Simulation summary

rhombohedral ZrAl2BaO6 (R32, #155) by MACE-MPA-0 (machine-learned potential) (remark: without LO-TO splitting) => ω_max(Γ) 730 cm-1
Ti2PdZn (P4/mmm), on the lattice of Mn2PdZn by rVV10 => calculated band gap Eg 0.00 eV
tetragonal ZnSbAsO (P4/nmm, #129) by PBEsol => density of states N(E) averaged over approximately EF ± 0.2 eV 0.147 states/eV per atom
cubic AlTi2Se4 (Fd-3m, #227), at a pressure of 9 GPa by PBE => density of states N(E) averaged over approximately EF ± 0.4 eV 0.706 states/eV per atom, spin polarization near EF 8.10 %
cubic NiCdAg3Se4 (P-43m, #215), antiferromagnetic order between adjacent (111) planes by PBE (remark: doubtful) => E − E(FM start) 2.14 meV per Ni atom
tetragonal Al2TiLaO6 (P4/mmm, #123) by SevenNet-l3i5 (machine-learned potential) (remark: without LO-TO splitting) => ω_max(Γ) 918 cm-1
SrHfO3 (Imma), +3% biaxial strain in the (001) plane, other dimensions held by PBE => calculated band gap Eg 3.83 eV [expt.: unstrained SrHfO3 (cubic perovskite, Pm-3m): band gap = 6.1 eV]
wurtzite magnesium sulphide (P6_3mc, #186) by r2SCAN+D3(BJ)-ATM => atomic volume 22.4 Å³/atom [expt.: MgS (Fm-3m): volume = 17.61 Å³/atom (diffraction)]